Sb₂SeTe₂, 2D form | PBEsol | E_vac − E_CBM: 4.37 eV
InAlTe3 (space group R-3) | PET-OMAD-S (machine-learned potential) | Hill-averaged shear modulus GH: 12.26 GPa | Hill Young's modulus EH: 34.06 GPa | elastic stiffness constant C11: 77.78 GPa | elastic stiffness constant C12: 45.03 GPa | elastic stiffness constant C13: 35.75 GPa | elastic stiffness constant C33: 73.06 GPa
ZrSe₂ (zirconium(IV) selenide) (space group No. 137) | GFN1-xTB (tight binding) | ΔE relative to Pca21: 76.88 meV/atom
Na3In (space group Fm-3m), on the lattice of Na3Hg | WC | density of states N(E) averaged over approximately EF ± 0.2 eV: 0.566 states/eV per atom | average vF: 6.354 10⁵ m/s
Mo₃ReS₇Te (space group No. 8), (100) in-plane biaxial strain of +2.25%, no out-of-plane cell relaxation | PBE+D3(BJ) | density of states N(E) averaged over approximately EF ± 0.4 eV: 0.256 states/eV per atom | E_strained − E_unstrained: 11.80 meV/atom | avg. in-plane stress (+ = tension): 4.505 GPa
AlBAsSb (space group No. 160) | rev-vdW-DF2 | formation energy per atom: 0.25 eV/atom
ZrSn₃Se₈ (space group No. 164) | rVV10 | Hill-averaged shear modulus GH: 17.90 GPa | Hill Young's modulus EH: 45.76 GPa | elastic stiffness constant C11: 96.21 GPa | elastic stiffness constant C12: 26.79 GPa | elastic stiffness constant C13: 17.39 GPa
CuScI3Br (space group Cm) | optB88-vdW | directionally averaged hole effective mass (harmonic mean): 0.752 m₀
MgCdZn₂O₄ (space group No. 156), under uniaxial strain of -1% in the [11̄00] direction | PBEsol | calculated E_gap: 0.39 eV
Pt₃Pd₂Ni₃Si₄ (space group No. 6) | MACE-MPA-0 (machine-learned potential) | incompressibility: 184 GPa
hexagonal GeSb2Te4 (space group R-3m), on the lattice of SnSb2Te4 | LDA | calculated lowest direct bandgap: 0.229 eV
WMoS2Se2 (space group P-6m2), +1.5% uniaxial strain along [1-100] | r2SCAN+D3(BJ)-ATM | directionally averaged hole effective mass (harmonic mean): 0.754 m₀ | E_strained − E_unstrained: 2.691 meV/atom | applied uniaxial stress (σ > 0 for tension): 2.932 GPa
MoAg (space group No. 65), -1.6% isotropic strain within the (100) plane | PBEsol (remark: doubtful) | E_strained − E_unstrained: 1.138 meV/atom
ordered CdS₀.₅Se₀.₅ (space group No. 156), under uniaxial strain of +2% in the [0001] direction | PBE | calculated E_gap: 0.59 eV
CoNi₃Ge₂Si₂ (space group No. 6), +0.75% isotropic strain within the (001) plane | PBEsol | lattice constant a: 5.324 angstrom | b-axis length: 3.288 angstrom | cell parameter along the c axis: 5.685 angstrom | theoretical density: 7.282 g/cm³ | average nearest-neighbor distance ⟨dNN⟩: 2.294 angstrom | minimum distance from Ni to its nearest neighbors: 2.286 angstrom
EuCu (space group No. 221) | LDA | calculated E_gap: 0.00 eV
YScAl₂N₄ (space group No. 47) | PBEsol | conduction-band effective mass: 0.21 m₀
ordered Hf₀.₅Zr₀.₅O₂ (space group No. 88) | PBE0@PBE | calculated E_gap: 7.00 eV
ordered In₀.₅Ga₀.₅N (space group No. 156), +0.5% isotropic strain within the (101̄0) plane | PBEsol | atomic volume: 13.6 Å^3/atom
CrFeB₈ (space group No. 10), +2.4% isotropic strain within the (001) plane | PBEsol | atomic volume: 7.5 Å^3/atom
HfTaNbC₃ (space group No. 156) | PBE | lattice constant a: 3.207 angstrom | cell parameter along the c axis: 7.846 angstrom | theoretical density: 11.61 g/cm³ | average nearest-neighbor distance ⟨dNN⟩: 2.254 angstrom
ordered GaTe₀.₅Se₀.₅ (space group No. 160), -1.5% isotropic strain within the (0001) plane | PBEsol+D3 | calculated E_gap: 0.49 eV [experimental value: GaTe0.5Se0.5 (alloy, monoclinic, C2/m): band gap 1.8 eV (nanostructure, photoluminescence)]
ordered Mg₀.₂₅Zn₀.₇₅O (space group No. 25), -0.75% isotropic strain within the (001) plane | rigid-ion Morse (force field) | E_strained − E_unstrained: 0.315 meV/atom | avg. in-plane stress (+ = tension): -0.590 GPa
Na₃AlCSe (space group No. 46), +1% isotropic strain within the (001) plane | MACE-MPA-0 (machine-learned potential) | atomic volume: 20.6 Å^3/atom
Cd₂ZnTe₃ (space group No. 156), (0001) in-plane biaxial strain of -3.6%, no out-of-plane cell relaxation | PBE | E_strained − E_unstrained: 27.00 meV/atom | avg. in-plane stress (+ = tension): -3.635 GPa
MnCo₂NiAl₄ (space group No. 47), P4/mmm configuration | PBE (remark: doubtful: it includes the strain energy of another functional's geometry) | energy relative to the Pmmm ordering: 9.368 meV/atom
NaMo6Se8 (space group R-3) | PBEsol | lattice constant a: 9.474 angstrom | cell parameter along the c axis: 11.72 angstrom | theoretical density: 6.728 g/cm³ | average nearest-neighbor distance ⟨dNN⟩: 2.536 angstrom | minimum distance from Mo to its nearest neighbors: 2.506 angstrom | maximum first-shell bond length around molybdenum: 2.743 angstrom [experimental value: a = 9.572, c = 11.716 Å (300 K, diffraction)]
Ga₂AlN₂Sb (space group No. 156) | rev-vdW-DF2 | formation energy per atom: -0.48 eV/atom
FeCoPt₃Ni₃ (space group No. 115) | PBEsol | theoretical density: 14.61 g/cm³ | average nearest-neighbor distance ⟨dNN⟩: 2.557 angstrom | lattice constant a: 3.667 angstrom | cell parameter along the c axis: 7.403 angstrom | ⟨d⟩ from the Fe site to its 12 NNs: 2.639 angstrom
ordered MgS₀.₅Se₀.₅ (space group No. 115), under uniaxial strain of +0.5% in the [110] direction | PBEsol | frequency of the lowest Γ-point optical mode (negative values denote imaginary frequencies): 96.70 cm-1 | mean clamped-ion dielectric constant: 4.436 | orientationally averaged refractive index in the long-wavelength limit: 2.106
Ge5C3 (space group P-43m), +2% uniaxial strain along [001] | PBEsol | frequency of the lowest Γ-point optical mode (negative values denote imaginary frequencies): 138.5 cm-1
tetragonal BaTiO3 (space group P4mm), -2% uniaxial strain along [001] | PBE | E_strained − E_unstrained: 1.155 meV/atom | applied uniaxial stress (σ > 0 for tension): -1.245 GPa